MgZn3Se2Te2 (P3m1), at 6 GPa
functional: HSE06 hybrid DFT
mean atomic volume: 24.5 A^3/atom

NaNCO (Cmcm, orthorhombic)
functional: DFT-LDA
mean atomic volume: 13.1 A^3/atom

Pb3CdSn2Se6 (Amm2)
functional: HSE06 hybrid DFT
mean atomic volume: 27.9 A^3/atom

AlVO$_{4}$ (aluminum orthovanadate) (Fd$\bar{3}$m, cubic)
functional: PET-MAD-S 1.6 (machine-learned potential)
mean atomic volume: 10.9 A^3/atom

BrCl (bromine chloride) (Cmcm, orthorhombic), +0.5% isotropic strain within the (100) plane
functional: HSE06+D3
mean atomic volume: 33.0 A^3/atom

alpha-lithium iodate
functional: PET-MAD-S 1.6+D3(BJ) (machine-learned potential)
mean atomic volume: 12.8 A^3/atom
observed: volume = 13.44 Å³/atom (diffraction)

K$_{6}$Au$_{2}$IBr$_{3}$ (C2, monoclinic)
functional: DFT (PBEsol)
mean atomic volume: 36.9 A^3/atom

MgZn$_{2}$Hg$_{3}$Se$_{4}$Te$_{2}$ (Cm, monoclinic)
functional: DFT (PBEsol)
mean atomic volume: 27.9 A^3/atom

NiIn2 (I4/mcm)
functional: r2SCAN meta-GGA
mean atomic volume: 18.5 A^3/atom

Ti2MoGe2 (C2/m)
functional: HSEsol
mean atomic volume: 15.7 A^3/atom

CaIn$_{2}$Zn$_{2}$ (Fmmm, orthorhombic)
functional: PET-OMAD-S (machine-learned potential)
mean atomic volume: 21.8 A^3/atom

La$_{2}$AuSi (Amm2, orthorhombic)
functional: SevenNet-0 (machine-learned potential)
mean atomic volume: 27.7 A^3/atom

IrRh$_{2}$Si$_{2}$ (C2/m, monoclinic)
functional: rev-vdW-DF2
mean atomic volume: 14.2 A^3/atom

La2Rh (Pnnm)
functional: r2SCAN+SOC
mean atomic volume: 32.9 A^3/atom

SrCaS$_{2}$O$_{8}$ (P$\bar{3}$m1, trigonal)
functional: r2SCAN+rVV10
mean atomic volume: 14.6 A^3/atom

GeC (germanium carbide) (P$\bar{6}$m2, hexagonal), -2% isotropic strain within the (0001) plane
functional: DFT-LDA
mean atomic volume: 11.5 A^3/atom

GaBAs$_{2}$ (P$\bar{4}$m2, tetragonal), under an applied pressure of 6 GPa
functional: DFT (PBEsol)
mean atomic volume: 16.9 A^3/atom

MgScPt (Cmcm, orthorhombic), -1.5% isotropic strain within the (001) plane
functional: BEEF-vdW
mean atomic volume: 18.9 A^3/atom

NiSn (P6$_{3}$/mmc, hexagonal)
functional: MACE-MPA-0 (machine-learned potential)
mean atomic volume: 17.7 A^3/atom
observed: volume = 18.18 Å³/atom (diffraction)

YSc$_{4}$InN$_{6}$ (P$\bar{3}$m1, trigonal)
functional: r2SCAN meta-GGA
mean atomic volume: 12.2 A^3/atom

CoPdNi$_{4}$ (P3m1, trigonal), uniaxially strained by +1.2% along [11$\bar{2}$0]
functional: EAM (force field)
mean atomic volume: 11.8 A^3/atom

BeCd$_{2}$O$_{3}$ (Imm2, orthorhombic), -0.8% isotropic strain within the (001) plane
functional: HSE06 hybrid DFT
mean atomic volume: 12.3 A^3/atom

CsCu$_{2}$BiCl$_{6}$ (R$\bar{3}$, rhombohedral), under an applied pressure of 0.5 GPa
functional: r2SCAN meta-GGA
mean atomic volume: 32.3 A^3/atom

TaVIr$_{2}$ (I$\bar{4}$m2, tetragonal)
functional: PET-OMat-S (machine-learned potential)
mean atomic volume: 15.1 A^3/atom